## tetragonal Ta$_{4}$NbW (P4/mmm, #123)
DFT (r2SCAN) results
computed band gap: 0.00 eV

## Ta3NbC (C2/m)
vdW-DF3-opt2 results
density of states within about 0.2 eV of the Fermi level: 0.627 states/eV per atom

## MgC2 (P42/mnm), Ti substituting for Mg, 1 in 16
DFT (r2SCAN) results
substitution energy: 0.08 eV

## tetragonal ScHf$_{4}$Rh$_{5}$ (P4/mmm, #123), (1 0 1) surface plane, film thickness 6.3 Å
hybrid DFT (HSE06) results
computed band gap: 0.00 eV

## rhombohedral Zr$_{3}$TiS$_{8}$ (R$\bar{3}$m, #166), sheet, 3-layer-thick film
rVV10 results
electron affinity: 5.83 eV

## hexagonal FeNi$_{2}$ (P$\bar{6}$2m, #189), (10$\bar{1}$0) surface plane, film thickness 5.9 Å
hybrid DFT (HSE06) results
remark: doubtful: the cells may be in different spin or electronic states, so their differences needn't come from the stated change
net magnetic moment: 1.57 μB/atom

## B19 WIr, (1 1 0) surface plane, film thickness 10.5 Å
vdW-DF3-opt1 results
density of states within about 0.2 eV of the Fermi level: 0.829 states/eV per atom

## triclinic TaNb$_{2}$Si$_{4}$Ge$_{2}$ (P1, #1)
PET-OMAD-S (machine-learned potential) results
shear modulus (Hill average): 116.6 GPa
Young's modulus (Hill average): 282.3 GPa
highest zone-centre vibration of the computed cell: 373.6 cm⁻¹
energy of mixing from TaNb2Ge6 and TaNb2Si6 in the C222 structure: 14.39 meV/atom
Poisson's ratio (Hill average): 0.210
longitudinal speed of sound in a polycrystal: 6.405 km/s

## monoclinic LiPoO$_{2}$Br (P2$_{1}$/m, #11), (0 0 1) surface plane, film thickness 14.3 Å
hybrid DFT (HSE06) results
surface energy: 0.78 J/m2

## monoclinic TiSnS$_{4}$ (P2$_{1}$/c, #14)
PET-OMAD-S (machine-learned potential) results
lowest optical phonon at the zone centre (negative if imaginary): 57.64 cm⁻¹

## pyrochlore indium germanate, H$_{\mathrm{O}}$ (4-fold site), on 1 of 28 sublattice sites
r2SCAN+rVV10 results
computed widest gap near the Fermi level: 2.508 eV
computed gap between filled and empty levels: 0.000 eV
expt.: undoped In2Ge2O7 (C2/m): band gap = 4.43 eV

## alpha′-Ag$_{3}$In (Pm$\bar{3}$m, #221), Pt$_{\mathrm{In}}$, on 1 of 8 sublattice sites
PBEsol+SOC results
remark: doubtful
substitution energy: 0.23 eV

## tetragonal barium thioaluminate (I422, #97), (1 0 0) surface plane, film thickness 7.7 Å
DFT (PBEsol) results
ionization energy: 6.29 eV

## hexagonal MgMoN$_{2}$ (P6$_{3}$/mmc, #194), Cu$_{\mathrm{Mo}}$, on 1 of 8 sublattice sites
r2SCAN+D3(BJ)-ATM results
remark: doubtful: the moment doesn't fit the electron count, so bands are partly filled on this k-mesh
computed gap between filled and empty levels: 0.000 eV

## monoclinic Ga$_{2}$AlN$_{3}$ (Pm, #6), Hg$_{\mathrm{Al}}$ (site 2 of 2), on 1 of 8 sublattice sites
r2SCAN+rVV10 results
substitution energy: 7.33 eV

## rhombohedral Ba$_{2}$La$_{2}$CoTe$_{2}$O$_{12}$ (R$\bar{3}$, #148)
hybrid DFT (HSE06) results
computed widest gap near the Fermi level: 3.851 eV
computed gap between filled and empty levels: 3.851 eV
largest spin moment on one atom: 2.700 μB
expt.: ordered moment = 0.63 μB (for Co, 1.6 K, powder neutron diffraction)